With AM05, we obtain for Ta2WMoP4 (tantalum tungsten molybdenum phosphide) (space group P-6m2, #187) a density of states within about 0.2 eV of the Fermi level of 0.446 states/eV per atom.

With PET-MAD-S 1.6 (machine-learned potential), we obtain for TaNbAu intermetallic (space group P4/nmm, #129) a shear modulus (Hill average) of 47.22 GPa, a Young's modulus (Hill average) of 128.6 GPa, an elastic constant C11 of 188.2 GPa, an elastic constant C12 of 144.4 GPa, an elastic constant C13 of 128.2 GPa and an elastic constant C33 of 215.2 GPa.

With r²SCAN, we obtain for PbAg2GeCl6 (space group R3, #146) a lowest optical phonon at the zone centre (negative if imaginary) of 29.07 cm⁻¹, a mean electronic relative permittivity of 3.833, a long-wavelength refractive index (mean over directions) of 1.958 and a birefringence (extraordinary less ordinary index) of -0.048.

With PBEsol, we obtain for In2Al2SbAs3 (space group Cm) a calculated band gap of 0.29 eV.

With rVV10, we obtain for Hf2SnS2Se4 (space group P3m1) a bulk modulus of 36 GPa.

With PBEsol, we obtain for ordered Ge0.1Si0.9 (space group Imm2, #44) a longitudinal speed of sound in a polycrystal of 8.050 km/s, a transverse speed of sound in a polycrystal of 4.782 km/s and an elastic Debye temperature of 577.9 K.

With vdW-DF-cx, we obtain for IrAg2CuAl4 intermetallic (space group P3m1, #156) (+1.6% [11-20] uniaxial strain, lateral dimensions fixed) a calculated band gap of 0.00 eV.

With WC, we obtain for Mg3PbTeSSe2 (space group Cm, #8) a hole mass (harmonic mean over directions) of 0.651 m_e.

With r2SCAN+D3(BJ)-ATM, we obtain for Sr2Ba2AsSbI2 (space group P2/m, #10) a volume of 40.9 Å³ per atom.

With r²SCAN, we obtain for Al2Te3 (aluminum telluride) (space group I4_1md, #109) a lowest optical phonon at the zone centre (negative if imaginary) of 36.17 cm⁻¹, a mean lattice thermal conductivity at 300 K of 1.814 W/(m K), a lattice thermal conductivity across the c axis at 300 K of 1.838 W/(m K), a lattice thermal conductivity along the c axis at 300 K of 1.766 W/(m K) and a mean lattice thermal conductivity at 300 K with a single isotope of each element of 1.838 W/(m K).

With vdW-DF3-opt2, we obtain for ZnBiP (zinc bismuth phosphide) (space group I2_12_12_1, #24) a density of states within about 0.2 eV of the Fermi level of 0.042 states/eV per atom.

Calculations on PtIn2 intermetallic (space group I4/mcm, #140) with vdW-DF-cx yield a volume of 20.3 Å³ per atom. In the lab, PtIn2 (Fm-3m) shows a volume of 21.37 Å³/atom (diffraction).

With r²SCAN, we obtain for ordered Mg1.75Zn0.25Ge (space group P-43m, #215) (remark: without LO-TO splitting) a highest zone-center phonon of 336 cm⁻¹.

With LDA, we obtain for MnGa intermetallic (space group P2_13, #198) (using the MnSi cell parameters) a density of states within about 0.2 eV of the Fermi level of 0.812 states/eV per atom, a spin polarisation near the Fermi level of -20.94 % and a largest spin moment on one atom of 2.062 μB.

Calculations on ordered Mg0.75Zn0.25O (space group R-3m, #166) with r²SCAN yield a volume of 9.4 Å³ per atom.

With optPBE-vdW, we obtain for HfTa2V3C6 (hafnium tantalum vanadium carbide) (space group P4/mmm, #123) a density of states within about 0.4 eV of the Fermi level of 0.530 states/eV per atom.

With vdW-DF-cx, we obtain for TaNbTiN3 (tantalum niobium titanium nitride) (space group Amm2, #38) (remark: doubtful: it includes the strain energy of another functional's geometry) a formation energy of -1.66 eV per atom.

With PBEsol, we obtain for V2Ru (space group P-3m1) a density of states within about 0.2 eV of the Fermi level of 0.584 states/eV per atom, a shear modulus (Hill average) of 114.3 GPa, a Young's modulus (Hill average) of 298.7 GPa, an elastic constant C11 of 400.8 GPa, an elastic constant C12 of 176.6 GPa and an elastic constant C13 of 194.3 GPa.

Calculations on In2CuAsSe2 (space group I-4m2, #119) with HSE06 yield a volume of 26.0 Å³ per atom.

With MS-PBEl, we obtain for Al2GaNAs2 (space group Imm2, #44) a density of states within about 0.4 eV of the Fermi level of 0.031 states/eV per atom.

With HSE06, we obtain for CaSc2ZrO6 (calcium scandium zirconium oxide) (space group R-3, #148) a calculated band gap of 6.14 eV.

Calculations on ScAu4 intermetallic (space group I4/m, #87) (uniaxial strain ∥ [110]: +2.4%) with HSE06 (remark: without LO-TO splitting) yield a highest zone-center phonon of 219 cm⁻¹.

Calculations on BaZnSi3 (space group I-4m2) with HSE06 yield a density of states within about 0.2 eV of the Fermi level of 0.269 states/eV per atom.

Calculations on Ba2AuAs (barium gold arsenide) (space group R-3m, #166) (using the Ba2AuP cell parameters) with HSE06 yield a calculated smallest direct gap of 1.079 eV.

Calculations on Y4GaN5 (space group Immm) (on the lattice of Sc4GaN5) with HSE06 yield a calculated band gap of 1.11 eV.

Calculations on CuCoS2 (copper cobalt sulfide) (space group P2_1/m, #11) with N12 yield a volume of 15.5 Å³ per atom.

With r²SCAN, we obtain for TlYGeI6 (space group P312, #149) a lowest optical phonon at the zone centre (negative if imaginary) of 18.76 cm⁻¹, a mean electronic relative permittivity of 4.892, a long-wavelength refractive index (mean over directions) of 2.212 and a birefringence (extraordinary less ordinary index) of -0.129.

With r²SCAN, we obtain for ScPS (space group P4/nmm, #129) (using the ScAsS cell parameters) a mean distance to the nearest neighbour of 2.661 Å and a mean distance from the P site to its 4 nearest neighbours of 2.593 Å.

Calculations on ScCuGa2 intermetallic (space group R-3m, #166) with PET-MAD-S 1.6 (machine-learned potential) yield a shear modulus (Hill average) of 52.01 GPa, a Young's modulus (Hill average) of 130.3 GPa, an elastic constant C11 of 184.4 GPa, an elastic constant C12 of 62.84 GPa, an elastic constant C13 of 43.52 GPa and an elastic constant C33 of 136.0 GPa.

With PBEsol, we obtain for Y2Co3RuP4 (yttrium cobalt ruthenium phosphide) (space group C222, #21) a density of states within about 0.4 eV of the Fermi level of 0.561 states/eV per atom, a spin polarisation near the Fermi level of -3.31 %, a shear modulus (Hill average) of 107.4 GPa, a Young's modulus (Hill average) of 266.3 GPa, a highest zone-centre vibration of the computed cell of 434.9 cm⁻¹ and a largest spin moment on one atom of 0.574 μB.

With MS-PBEl, we obtain for Mg2Er intermetallic (space group I4_1/amd, #141) a volume of 26.9 Å³ per atom. Measurements on Mg2Er (P63/mmc) find a volume of 25.20 Å³/atom (diffraction).

With PBEsol+SOC, we obtain for PtZn2 (space group P-3m1) (on the lattice of PtAu2) a lowest optical phonon at the zone centre (negative if imaginary) of 57.69 cm⁻¹.